{"compound": "GaAlO3", "space_group": "Pmn21", "method": "MACE-MPA-0 (machine-learned potential)", "volume [Å³ per atom]": 15}
{"compound": "Hf3V2N5", "space_group": "Immm", "method": "LAK", "calculated band gap [eV]": 0.0}
{"compound": "cubic ThO2", "system": "+2% biaxial strain in the (001) plane, other dimensions held", "observed": "ThO2 (Fm-3m): highest zone-centre phonon 466 cm⁻¹ (by Raman spectroscopy, on a single crystal)", "method": "r2SCAN", "remark": "without LO-TO splitting", "top optical phonon [cm⁻¹]": 443}
{"compound": "ordered W0.25Mo0.75S2", "space_group": "Pmm2", "method": "PET-OMat-S+D3(BJ) (machine-learned potential)", "bulk modulus [GPa]": 59}
{"compound": "ScMn2Pt5B2", "space_group": "P4/mbm", "method": "PBE", "calculated gap between filled and empty bands at the mesh's k-points, which can be wider than the band gap (0 if under 0.1 eV) [eV]": 0.00}
{"compound": "La5Pb3", "space_group": "P63/mcm", "observed": "formation enthalpy -575.7 kJ/mol (direct isoperibol calorimetry)", "method": "PBE", "energy of formation [eV per atom]": -0.6}
{"compound": "GdAu2", "space_group": "P6/mmm", "system": "at 3 GPa", "method": "rSCAN", "remark": "doubtful", "mean Fermi velocity [10⁵ m/s]": 5.374}
{"compound": "CdCl2-type NiCl2", "space_group": "R-3m", "system": "-2% biaxial strain in the (0001) plane", "observed": "unstrained NiCl2 (R-3m): ordered moment 2.11 μB (for Ni)", "method": "rev-vdW-DF2", "largest spin moment on one atom [μB]": 1.414, "energy relative to the unstrained cell [meV/atom]": 6.770, "mean in-plane stress, positive in tension [GPa]": -2.575}
{"compound": "TiC", "space_group": "Fm-3m", "system": "on the lattice of TiN", "observed": "unstrained TiC (rock-salt, Fm-3m): bulk modulus 242 GPa", "method": "PBEsol", "bulk modulus [GPa]": 339}
{"compound": "B6P5N", "space_group": "Cm", "system": "+4.5% shear strain between [100] and [010]", "method": "PBEsol", "mean electron mass [electron masses]": 0.36}
{"compound": "MnZn2O3", "space_group": "Cm", "method": "rigid-ion Morse (force field)", "elastic Debye temperature [K]": 351.0}
{"compound": "ZrSi", "space_group": "Fm-3m", "observed": "ZrSi (phase not stated): formation enthalpy -154.9 kJ/mol", "method": "SCAN", "energy of formation [eV per atom]": -0.7}
{"compound": "AuAg9In2", "space_group": "Cmmm", "system": "-1.6% uniaxial strain along [100]", "method": "r2SCAN", "lattice constant a [Å]": 5.735, "lattice constant b [Å]": 17.72, "lattice constant c [Å]": 4.235, "density [g/cm³]": 10.78, "mean distance to the nearest neighbour [Å]": 2.860, "shortest distance from In to its first shell of neighbours [Å]": 2.868}
{"compound": "TiSi5C6", "space_group": "P3m1", "system": "+1% uniaxial strain along [11-20]", "method": "LDA", "calculated smallest direct gap [eV]": 1.348}
{"compound": "MnVN2", "space_group": "R-3m", "system": "-3% uniaxial strain along [11-20]", "method": "PBE", "lattice constant a [Å]": 2.889, "lattice constant c [Å]": 14.57, "density [g/cm³]": 6.461, "mean distance to the nearest neighbour [Å]": 2.036, "shortest distance from V to its first shell of neighbours [Å]": 2.049, "longest distance from V to its first shell of neighbours [Å]": 2.076}
{"compound": "ST12 Si", "observed": "Si (Fd-3m): volume 20.02 Å³/atom (298 K, diffraction)", "method": "GFN1-xTB (tight binding)", "volume [Å³ per atom]": 20}